Simulation summary

[r2SCAN+U] Fe3(O2)4(PO4)2 [C2/m]: cell volume per atom = 11.9 Å^3/atom
[r2SCAN meta-GGA] RhIrB [Fdd2]: cell volume per atom = 12.0 Å^3/atom
[r2SCAN+rVV10] Rb₂Pu₂ZrTe₆ [C2/m]: cell volume per atom = 39.4 Å^3/atom
[r2SCAN meta-GGA] KAcW₂O₈ [C2/m]: cell volume per atom = 15.1 Å^3/atom
[r2SCAN meta-GGA] Ca8IrPt2 [Cm]: cell volume per atom = 29.6 Å^3/atom
[r2SCAN meta-GGA] Nb₂Pd₈Pt [C2/m]: cell volume per atom = 15.3 Å^3/atom
[r2SCAN+U] Rb₂UBr₄F₂ [C2/m]: cell volume per atom = 31.4 Å^3/atom
[r2SCAN meta-GGA] Ta₃Cr₈Si₈ [Pnma]: cell volume per atom = 13.2 Å^3/atom
[r2SCAN+rVV10] C₃₂H₂₆F₁₀N₂O₄ [P-1]: cell volume per atom = 9.6 Å^3/atom
[r2SCAN+rVV10] C₁₆H₁₁N₄O₃Re [P-1]: cell volume per atom = 10.4 Å^3/atom
[r2SCAN meta-GGA] FeRh₂Pd [P4/mmm]: cell volume per atom = 13.8 Å^3/atom
[r2SCAN+rVV10] Na₂AuSb₂ [C2/m]: cell volume per atom = 25.8 Å^3/atom
[r2SCAN meta-GGA] BaAgGa₁₁ [C2/m]: cell volume per atom = 19.9 Å^3/atom
[r2SCAN meta-GGA] SrAuSn₃ [I4mm]: cell volume per atom = 27.8 Å^3/atom
[r2SCAN meta-GGA] MgPtSi [Pnma]: cell volume per atom = 16.0 Å^3/atom
[r2SCAN+U] YMn₄Am₃O₁₂ [Pm]: cell volume per atom = 11.8 Å^3/atom
[r2SCAN meta-GGA] Ba₂Ni₄Ga₃Si [P-4m2]: cell volume per atom = 19.9 Å^3/atom
[r2SCAN+rVV10] C₃H₂K₂O₅ [P2₁/c]: cell volume per atom = 12.6 Å^3/atom [expt.: volume 13.12 Å³/atom (295 K, diffraction)]
[r2SCAN+rVV10] RbKPuBr6 [P-31c]: cell volume per atom = 39.8 Å^3/atom
[r2SCAN meta-GGA] LaPd₃Ge [I4mm]: cell volume per atom = 19.3 Å^3/atom
[r2SCAN+rVV10] Pm₆CoCl₁₀ [P-1]: cell volume per atom = 28.7 Å^3/atom
[r2SCAN meta-GGA] Hf₂PdAu₆ [C2/m]: cell volume per atom = 17.8 Å^3/atom
[r2SCAN meta-GGA] Ca₂PdAuAs₂ [P-6m2]: cell volume per atom = 22.0 Å^3/atom
[r2SCAN meta-GGA] SrAgGa₂Si [Imm2]: cell volume per atom = 20.5 Å^3/atom
[r2SCAN meta-GGA] RuRhP [Pnma]: cell volume per atom = 13.3 Å^3/atom
[r2SCAN meta-GGA] HfCo₅P₂ [Immm]: cell volume per atom = 11.6 Å^3/atom
[r2SCAN meta-GGA] CoNi₁₄As [Amm2]: cell volume per atom = 10.7 Å^3/atom
[r2SCAN+rVV10] Rb₃UNp₃Se₈ [R-3m]: cell volume per atom = 33.5 Å^3/atom
[r2SCAN meta-GGA] AuZnGe [F-43m]: cell volume per atom = 18.7 Å^3/atom
[r2SCAN+rVV10] CeUPo₄ [Imm2]: cell volume per atom = 34.7 Å^3/atom
[r2SCAN meta-GGA] CaTiSb [P4/nmm]: cell volume per atom = 24.9 Å^3/atom
[r2SCAN meta-GGA] Ca₂RhO₄ [Pbam]: cell volume per atom = 12.3 Å^3/atom